monoclinic Sn₂LaNbO₆ in C2/m; HSE06@PBE; calculated band-gap energy: 2.6 eV
VCrB7C in Pm; DFT (PBEsol); V/N: 7 Å³ per atom
monoclinic GaB₃N₃P in Cm; PBE+D3(BJ); enthalpy of formation: -0.4 eV per atom
orthorhombic Zr₃GeO₈ in Amm2; GW (G0W0@PBE); calculated band-gap energy: 4.3 eV
CdZnSe2 in R3m, +1% biaxial strain in the (0001) plane; vdW-DF-cx; lowest optical phonon frequency at Γ (imaginary shown as negative): 37.32 cm-1
B2 AuMn in Pm3̄m; DFT (PBEsol) (remark: not the ground state; without LO-TO splitting); maximum zone-center phonon frequency (no LO-TO splitting): 178 cm-1
trigonal LaCrTeO₆ in P312; DFT (r2SCAN); V/N: 13 Å³ per atom
In2AlGaP3As in Pmm2, at 1 GPa; HSE06@PBE; calculated band-gap energy: 1.6 eV
2H-carborundum; HSE06@PBE; calculated band-gap energy: 3.2 eV [experiment: band gap 3.2 eV (2H)]
CaMg in Imma; MEAM (force field); energy relative to the ordered R3̄m structure: 6.240 meV atom⁻¹
SnSi4C5 in R3m, at 6 GPa; DFT (PBE); volumetric change: -2.959 %
Ta2NbAl9 in Fmmm, -0.8% uniaxial strain along [001]; DFT (PBE); density of states within about 0.4 eV of the Fermi energy: 0.179 states/eV per atom; strain energy per atom: 1.004 meV atom⁻¹; σ_uniaxial (tensile > 0): -2.445 GPa
cubic CaMgFeH₆ in F4̄3m, +1.5% biaxial strain in the (110) plane, other dimensions held; SevenNet-0 (machine-learned potential); strain energy per atom: 0.372 meV atom⁻¹; mean in-plane stress (negative in compression): 1.641 GPa
cubic Si₃Sb₄ in Fd3̄m; MACE-MPA-0 (machine-learned potential); G_Hill: 12.92 GPa; isotropic Young's modulus in the Voigt–Reuss–Hill (VRH) scheme: 35.61 GPa; stiffness matrix element C11: 59.61 GPa; stiffness matrix element C12: 43.04 GPa; stiffness matrix element C44: 17.42 GPa; Poisson's ratio ν_H in the Hill approximation: 0.378
TiW in R3; DFT (r2SCAN); density of states within about 0.2 eV of the Fermi energy: 0.756 states/eV per atom
monoclinic MgZnSi₂N₄ in Pc; vdW-DF2; calculated band-gap energy: 3.9 eV
orthorhombic platinum monogermanide, +0.8% biaxial strain in the (001) plane; DFT (r2SCAN); calculated band-gap energy: 0.0 eV [experiment: unstrained PtGe (B31, Pnma): band gap 0 eV (a metal, no gap)]
zinc-blende gallium(III) antimonide, +0.8% uniaxial strain along [001]; DFT (PBE) (remark: without LO-TO splitting); maximum zone-center phonon frequency (no LO-TO splitting): 216 cm-1 [experiment: GaSb (F-43m): highest zone-centre phonon 226 cm⁻¹ (by Raman scattering, on a bulk sample)]
tetragonal ThRh₂Si₂ in I4/mmm, -1.2% biaxial strain in the (100) plane; DFT (PBEsol); lowest optical phonon frequency at Γ (imaginary shown as negative): 120.1 cm-1
GeSi5N8 in I-4, +0.75% biaxial strain in the (100) plane; GFN1-xTB (tight binding); calculated band-gap energy: 3.6 eV
CdI2-type platinum(IV) selenide; DFT (r2SCAN); total DOS at the Fermi energy: 0.215 states/eV per atom
GeSiN2O in P21, -3% biaxial strain in the (100) plane; DFT (PBE); V/N: 13 Å³ per atom
ReMoS2Te2 in P3m1, -1% biaxial strain in the (0001) plane; DFT (r2SCAN); density of states within about 0.2 eV of the Fermi energy: 0.397 states/eV per atom
rhombohedral InGaPAs in R3m, +1.5% biaxial strain in the (0001) plane; GFN1-xTB (tight binding); lowest optical phonon frequency at Γ (imaginary shown as negative): 37.98 cm-1